Q: What does r²SCAN+rVV10 give for (NH4)3P3O6N3H3·H2O in #4?
A: The electron effective mass along an axis tilted 5 degrees from [101] is 0.51 m₀, the electron mass parallel to the b-axis is 0.53 m₀ and the electron effective mass along an axis tilted 2 degrees from [10−1] is 0.54 m₀.

Task: estimate the r2SCAN meta-GGA result for Rh3 Sc1 Y2 in #123.
Answer: ε_2^inter(0.5 eV) 79, ε_2^inter(0.75 eV) 43, ε_2^inter(1 eV) 33, ε_2^inter(1.25 eV) 20, ε_2^inter(1.5 eV) 14 and ε_2^inter(2 eV) 9.3

Task: estimate the r2SCAN meta-GGA result for Nb2V2C3 in C2/m.
Answer: ε_2^inter(3 eV) 14 and ε_2^inter(5 eV) 11

Task: estimate the r2SCAN meta-GGA result for SrAlH5 in Pbcm.
Answer: unsigned quadrupole coupling constant (QCC) of Al 9.30 MHz and position of the highest-frequency peak in the aluminum NQR spectrum 2.77 MHz

Task: estimate the r²SCAN shifted to the HSE06 gap result for C2 Hg1 O6 Sc1 in #2.
Answer: direct-transition absorption onset at α = 1 × 10⁴ cm⁻¹ 3.76 eV, theoretical absorption edge offset above E_g 0.04 eV, direct-transition absorption onset at α = 10 × 10⁴ cm⁻¹ 3.76 eV, direct absorption coefficient at 589 nm 0.00 per μm and η_max of an ideal 0.5 μm thick solar cell (direct transitions only) 0.4 %

Task: estimate the r2SCAN meta-GGA result for Ge4 La2 Pd4 Sr1 in #71.
Answer: atomic volume 21.6 A^3/atom

Q: What does r²SCAN + SOC give for O12 Te1 Tl6 in #148?
A: The r2SCAN gap with SOC is 0.08 eV.

Q: What does r²SCAN+rVV10 give for I8 K6 Sr1 in #225?
A: The electric field gradient (EFG) V_zz at potassium nuclei is 0.27 ×10²¹ V/m², the (V_xx − V_yy)/V_zz at the K site is 0.63, the unsigned quadrupole coupling constant (QCC) of K is 0.399 MHz, the position of the highest-frequency peak in the potassium NQR spectrum is 0.213 MHz and the electric field gradient (EFG) V_zz at strontium nuclei is 0.00 ×10²¹ V/m².

Q: What does r2SCAN meta-GGA give for Au3 Ga1 Sb1 in #11?
A: The ρλ figure of merit along the worst transport axis is 35.9 ×10⁻¹⁶ Ω m².

Q: What does r²SCAN+rVV10 give for Br8 Cs1 H2 V1 in #2?
A: The unsigned quadrupole coupling constant (QCC) of V is 2.50 MHz, the position of the highest-frequency peak in the vanadium NQR spectrum is 0.503 MHz, the electric field gradient (EFG) V_zz at hydrogen nuclei is 1.49 ×10²¹ V/m², the (V_xx − V_yy)/V_zz at the H site is 0.01, the unsigned quadrupole coupling constant (QCC) of H is 0.103 MHz and the position of the highest-frequency peak in the hydrogen NQR spectrum is 0.078 MHz.

Q: What does r2SCAN meta-GGA give for Ga4 Ir4 Sr3 in #217?
A: The plasma frequency ω_p is 2.37 eV, the v_F,rms is 3.09 ×10⁵ m/s and the λ × ρ_0 is 29.4 ×10⁻¹⁶ Ω m².

Q: What does r2SCAN meta-GGA give for Ni3P2 in C2/m?
A: The ρλ figure of merit along the worst transport axis is 17.3 ×10⁻¹⁶ Ω m².

Q: What does r2SCAN meta-GGA give for Ca1 Pt2 Si2 in #129?
A: The reflectivity for light of wavelength 450 nm is 46 %, the reflectivity for light of wavelength 550 nm is 61 %, the reflectivity for light of wavelength 633 nm is 62 % and the reflectivity for light of wavelength 650 nm is 64 %.

Task: estimate the r²SCAN+U result for LiPbUCl6 in P-31c.
Answer: number of 3p electrons per chlorine atom in filled states 5.5 and centre of gravity of the occupied Cl 3p states with respect to the top of the valence band -4.09 eV

Task: estimate the r²SCAN+rVV10 shifted to the HSE06 gap result for Cl5 Na1 Np1 Rb1 in #15.
Answer: index of refraction at 589 nm for light polarized 29° from the c-axis 1.62, refractive index n along [010] at λ = 589 nm 1.63 and refractive index at 589 nm in a direction 11° from the a axis 1.64

Task: estimate the r2SCAN meta-GGA result for Au2 Ni1 Pt1 in #99.
Answer: average net Bader charge per Ni atom 0.46 e, average net Bader charge per Pt atom -0.27 e and average net Bader charge per Au atom -0.10 e

Q: What does r2SCAN meta-GGA give for LaAgAl2Si in Imm2?
A: The formation energy is -0.46 eV/atom.

Task: estimate the r2SCAN meta-GGA result for Ca2 Pd6 Te1 in #12.
Answer: electronic density of states N(E_F) with SO coupling 0.52 per eV per atom

Task: estimate the r2SCAN meta-GGA result for Cu1 K1 S2 Se1 Ti1 in #11.
Answer: real dielectric function ε_1(633 nm) 6.0 and optical dielectric constant (imaginary part, 633 nm) 8.1

Task: estimate the r²SCAN+U result for GdAg2CrO4 in P-3m1.
Answer: number of 3d electrons per chromium atom in filled states 4.0, centre of gravity of the occupied Cr 3d states with respect to the top of the valence band -2.31 eV, number of 2p electrons per oxygen atom in filled states 5.0 and centre of gravity of the occupied O 2p states with respect to the top of the valence band -3.18 eV

Q: What does r²SCAN+rVV10 give for hexagonal Bi2Ge2Te5?
A: The E_above_hull is 35 meV/atom, the atomization energy per atom is 3.01 eV/atom, the crystal density is 7.14 g/cm³ and the formation enthalpy with spin-orbit coupling is -0.109 eV/atom.
Measurements on Bi2Ge2Te5 (P-3m1) find a density of 7.28 g/cm³ (trigonal, 87 K, from X-ray cell) and a formation enthalpy of -210 kJ/mol (powder, 298 K, EMF of concentration cells).

Q: What does r2SCAN meta-GGA give for B2 Fe1 Mn1 in #31?
A: The ε_2^inter(3 eV) is 13 and the ε_2^inter(5 eV) is 9.8.

Q: What does r2SCAN meta-GGA give for Ba2CuAl in Amm2?
A: The number of 5p electrons per barium atom in filled states is 6.0, the centroid of the occupied Ba 5p PDOS (E_F = 0) is -14.23 eV, the number of 3d electrons per copper atom in filled states is 9.8, the centroid of the occupied Cu 3d PDOS (E_F = 0) is -2.79 eV, the number of 3p electrons per aluminum atom in filled states is 3.3 and the centroid of the occupied Al 3p PDOS (E_F = 0) is -1.24 eV.

Task: estimate the r2SCAN meta-GGA result for SrCaRh2Ge2 in P4mm.
Answer: reflectivity for light of wavelength 450 nm 36 %, reflectivity for light of wavelength 550 nm 49 %, reflectivity for light of wavelength 633 nm 52 % and reflectivity for light of wavelength 650 nm 52 %

Task: estimate the HSE06 hybrid DFT result for Fe1 O6 Os1 Sr2 in #225.
Answer: magnitude of the largest Fe magnetic moment within atomic spheres 4.01 Bohr magnetons, magnitude of the largest Os magnetic moment within atomic spheres 1.34 Bohr magnetons and magnitude of the largest O magnetic moment within atomic spheres 0.19 Bohr magnetons

Task: estimate the r2SCAN meta-GGA result for Mg1 O12 S3 Zr1 in #161.
Answer: pressure coefficient of the band gap dE_g/dP 3.4 meV/GPa, theoretical bandgap volume deformation potential α_V -0.14 eV, theoretical dE_g^dir/d ln V 0.26 eV and bulk modulus of elasticity 41.8 GPa

Task: estimate the r²SCAN+rVV10 result for Fe1 Se3 Ta1 in #36.
Answer: net magnetic moment μ 0.00 μ_B/atom

Q: What does r2SCAN meta-GGA give for Au8 Ca1 Sn2 in #71?
A: The average net Bader charge per Ca atom is 1.48 e, the average net Bader charge per Au atom is -0.38 e and the average net Bader charge per Sn atom is 0.78 e.

Task: estimate the r2SCAN meta-GGA result for CuZnSb2 in Amm2.
Answer: atomic volume 22.2 A^3/atom

Q: What does r2SCAN meta-GGA give for F8 K1 Rb2 Th1 in #119?
A: The net spin magnetic moment including spin–orbit interaction is 0.99 μB per formula unit.

Q: What does r2SCAN meta-GGA give for Cu1 H1 in #186?
A: The formation energy is 0.12 eV/atom.
Experiment gives it a formation enthalpy of 5.1 kcal/mol, or 0.111 eV/atom (298 K).

Q: What does r2SCAN meta-GGA give for Au1 Cu3 Sn1 in #198?
A: The ε_2^inter(3 eV) is 8.5 and the ε_2^inter(5 eV) is 4.4.